Simulation summary

GGA-PBEsol predicts that Mn3Ni3Sn2 (space group Amm2, no. 38) (+1.2% biaxial strain in the (001) plane) has a d_max from Ni to its first coordination shell of 2.871 Å and an out-of-plane strain normal to (001) of -1.106 %.
revPBE predicts that TaMo2ReS8 (space group P-6m2, no. 187) has a computed bandgap energy of 0.00 eV.
GGA-PBEsol predicts that AgIn (space group P-6m2, no. 187) has a lowest ω_opt(Γ) (< 0 if imaginary) of 74.28 cm^-1.
GGA-PBEsol gives Sn4Se3Te (space group R-3m, no. 166) (on the lattice of Pb4Se3Te) a ⟨d_NN⟩ of 3.076 Å and a mean bond length between the Sn site and its 6 nearest neighbours of 3.094 Å.
GGA-PBEsol gives OsPt2Ni (space group P4/mmm, no. 123) a D_calc of 19.42 g/cc, a ⟨d_NN⟩ of 2.675 Å, a lattice constant a of 3.783 Å, a lattice parameter c of 3.818 Å and a mean bond length between the Os site and its 12 nearest neighbours of 2.683 Å.
GGA-PBE predicts that Ni2AgSn (space group Fm-3m, no. 225) (on the lattice of Ni2PdSn) has a Fermi-level density of states of 0.547 states/eV per atom and a mean carrier speed at the Fermi energy of 6.365 10⁵ m/s.
GFN1-xTB (tight binding) gives RuCo2Ni2Si10 (space group R3m, no. 160) (at 4.5 GPa) a cell volume per atom of 14.2 A^3/atom.
GGA-PBEsol gives Zn4GeSiO8 (space group I-4, no. 82) (+2.4% shear strain between [001] and [100]) (remark: doubtful) a directionally averaged hole effective mass (harmonic mean) of 2.634 m0.
LDA predicts that Li2NbBiO6 (space group R3, no. 146) has a static relative permittivity of 19.2.
rigid-ion Morse (force field) predicts that infinite-layer CaCoO2 (space group P4/mmm, no. 123) (+2% uniaxial strain along [100], other dimensions held) has an E(ε) − E(0) of 3.821 meV atom⁻¹ and a uniaxial stress (tension positive) of 4.836 GPa.
LDA gives MoSSe (space group P-6m2, no. 187) a computed bandgap energy of 0.65 eV. In experiments on MoSSe (P3m1), the optical gap is 1.78 eV (film, 1 layer, 0 K, photoluminescence of the neutral exciton).
GGA-PBE gives Hf2TiC3 (space group I4/mmm, no. 139) a N(E) within ~0.2 eV of E_F of 0.137 states/eV per atom.
GGA-PBEsol gives BaCl2 (space group Pnma, no. 62) a lowest ω_opt(Γ) (< 0 if imaginary) of 32.37 cm^-1, an average electronic part of the relative permittivity of 3.394 and a polarization-averaged long-wavelength refractive index of 1.842. When it is measured, the refractive index is 1.73 (α, at 589 nm).
GGA-PBEsol predicts that GeCN2O (space group P21, no. 4) (+1.5% shear strain between [100] and [010]) has an E(ε) − E(0) of 0.688 meV atom⁻¹ and a stress in shear of 1.536 GPa.
GGA-PBEsol predicts that MgZnTe2 (space group P3m1, no. 156) (+1.2% biaxial strain in the (0001) plane) has an out-of-plane strain normal to (0001) of -0.835 %.
optB86b-vdW predicts that VCrS4 (space group P-6m2, no. 187) has a net magnetic moment μ of 0.13 μB per atom.
PET-OMat-S (machine-learned potential) predicts that In2AlSb3 (space group I-4m2, no. 119) has a lowest ω_opt(Γ) (< 0 if imaginary) of 38.30 cm^-1.
GGA-PBEsol gives stishovite (SiO2) (space group P42/mnm) (+2.4% uniaxial strain along [110]) a cell volume per atom of 8.0 A^3/atom. Experiment gives unstrained SiO2 (P42/mnm) a volume of 7.79 Å³/atom (diffraction).
SCAN gives CuBiTe2 (space group R3m, no. 160) a computed bandgap energy of 0.00 eV.
GGA-PBE predicts that Co2PtCu4 (space group R3m, no. 160) (-2.4% biaxial strain in the (0001) plane) has a net magnetic moment μ of 0.47 μB per atom.
LDA gives Hf2NbMoN4 (space group P3m1, no. 156) (+1.6% biaxial strain in the (0001) plane) a cell volume per atom of 10.9 A^3/atom.
r²SCAN gives δ-WN (space group P-6m2, no. 187) (+1.5% uniaxial strain along [11-20]) (remark: without LO-TO splitting) a highest Γ-point phonon frequency of 479 cm^-1.
LAK gives TaNbO5 (space group Pmc21, no. 26) (-1.5% biaxial strain in the (010) plane) a computed direct band gap of 3.409 eV.
GGA-PBE predicts that hcp Mo has a Fermi-level density of states of 1.293 states/eV per atom, a mean carrier speed at the Fermi energy of 5.277 10⁵ m/s and a total energy with respect to the body-centered cubic phase of 439.4 meV atom⁻¹.